First-principles data

ZrNbCN (P3m1) was studied in DFT-PBEsol, where its volume equals 11 Å³ per atom.
Experiment gives SrFCl (P4/nmm) a volume of 19.74 Å³/atom (diffraction). matlockite-type SrFCl was studied in DFT-PBEsol, where its volume equals 19 Å³ per atom.
hexagonal LiBaAs (P-6m2, No. 187) (at 1.5 GPa) was studied in PET-OMAD-S (machine-learned potential), where its volume equals 25 Å³ per atom.
Experimentally, ZrOs (Pm-3m) has a volume of 17.37 Å³/atom (diffraction). ZrOs (Pm-3m) was studied in RPBE, where its volume equals 18 Å³ per atom.
Measurements on LiZnPS4 (I-4) at ambient pressure find a volume of 20.96 Å³/atom (diffraction). tetragonal LiZnPS4 (I-4, No. 82) (at 4.5 GPa) was studied in PET-MAD-S 1.6+D3(BJ) (machine-learned potential), where its volume equals 19 Å³ per atom.
Within DFT-PBEsol, tetragonal SnGeO4 (I-4m2, No. 119) ((100) biaxial strain, ε = -4.5%) is found to have a volume of 11 Å³ per atom.
In experiments on CsI (Pm-3m), the volume is 47.62 Å³/atom (diffraction). cubic CsI (Fm-3m, No. 225) was studied in DFT (r2SCAN), where its volume equals 59 Å³ per atom.
trigonal AuPd2In (P-3m1, No. 164) was studied in DFT-PBEsol, where its volume equals 17 Å³ per atom.
As measured, LiCu2Si (Fm-3m) has a volume of 12.04 Å³/atom (diffraction). cubic LiCu2Si (Fm-3m, No. 225) was studied in PET-OMAD-S (machine-learned potential), where its volume equals 11 Å³ per atom.
In the lab, unstrained Al (Fm-3m) shows a volume of 16.41 Å³/atom (diffraction). Within DFT-PBE, Al (+1% [001] uniaxial strain) is found to have a volume of 17 Å³ per atom.
Within DFT-PBE, cubic HfZr3C4 (Pm-3m, No. 221) is found to have a volume of 13 Å³ per atom.
rock-salt MgSe (Fm-3m) (at 4.5 GPa) was studied in DFT (r2SCAN), where its volume equals 19 Å³ per atom.
As measured, unstrained MgPd (Pm-3m) has a volume of 15.78 Å³/atom (diffraction). CsCl-type MgPd (Pm-3m) (+1% biaxial strain in the (001) plane) was studied in DFT (r2SCAN), where its volume equals 16 Å³ per atom.
B2 IrAl (Pm-3m) (at 6 GPa) was studied in DFT-PBEsol, where its volume equals 13 Å³ per atom.
As measured, NbSi2 (P6222) has a volume of 14.60 Å³/atom (diffraction). C54 NbSi2 (Fddd, No. 70) was studied in DFT-PBE, where its volume equals 15 Å³ per atom.
Within PET-OMat-S (machine-learned potential), Ag3Ir (P-6m2) is found to have a volume of 17 Å³ per atom.
orthorhombic Si2CSn (Fmm2, No. 42) was studied in DFT-PBEsol, where its volume equals 19 Å³ per atom.
tetragonal PdHg2 (P4/mmm, No. 123) was studied in DFT (LDA), where its volume equals 21 Å³ per atom.
Within DFT-PBEsol, H-phase Ti2AlC is found to have a volume of 14 Å³ per atom.
Experimentally, unstrained Sb (R-3m) has a volume of 29.96 Å³/atom (4 K, diffraction). rhombohedral Sb (R-3m) (+0.5% uniaxial strain along [1-100]) was studied in PBE+D3(BJ), where its volume equals 30 Å³ per atom.
As measured, CdS (P63mc) at ambient pressure has a volume of 25.12 Å³/atom (diffraction). greenockite (CdS) (at 1.5 GPa) was studied in DFT (LDA), where its volume equals 23 Å³ per atom.
Within DFT-PBE, D022 TiAl3 (I4/mmm, No. 139) (+1.6% [001] uniaxial strain) is found to have a volume of 16 Å³ per atom.
In the lab, BPO4 (I-4) at ambient pressure shows a volume of 10.38 Å³/atom (diffraction). cristobalite-type BPO4 (I-4, No. 82) (at 4.5 GPa) was studied in PBE+D3(BJ), where its volume equals 10 Å³ per atom.
In the lab, LaSe (Fm-3m) shows a volume of 27.65 Å³/atom (diffraction). rock-salt LaSe (Fm-3m, No. 225) was studied in PET-OMat-S (machine-learned potential), where its volume equals 28 Å³ per atom.
In the lab, unstrained SrF2 (Fm-3m) shows a volume of 16.26 Å³/atom (diffraction). Within WC, strontiofluorite (SrF2) ((110) biaxial strain, ε = -1.5%) is found to have a volume of 16 Å³ per atom.
When Cs2SnCl6 (Fm-3m) at ambient pressure is measured, the volume is 30.97 Å³/atom (diffraction). vacancy-ordered double perovskite Cs2SnCl6 (Fm-3m, No. 225) (at 4.5 GPa) was studied in PET-OMAD-S (machine-learned potential), where its volume equals 25 Å³ per atom.
Within DFT (r2SCAN), tetragonal Al2AsSb (P-4m2, No. 115) is found to have a volume of 26 Å³ per atom.
When CsF (Fm-3m) at ambient pressure is measured, the volume is 27.11 Å³/atom (diffraction). NaCl-type CsF (at 4 GPa) was studied in DFT (r2SCAN), where its volume equals 24 Å³ per atom.
Within DFT-PBEsol, Nb2VN3 (P-6m2) is found to have a volume of 10 Å³ per atom.
Experiment gives CaMg2As2 (P-3m1) a volume of 23.26 Å³/atom (diffraction). trigonal CaMg2As2 (P-3m1, No. 164) was studied in DFT-PBEsol, where its volume equals 23 Å³ per atom.
Within MACE-MPA-0 (machine-learned potential), CsCl-type CoAl is found to have a volume of 12 Å³ per atom.
WRu2Ag (Fm-3m) was studied in r2SCAN+SOC, where its volume equals 15 Å³ per atom.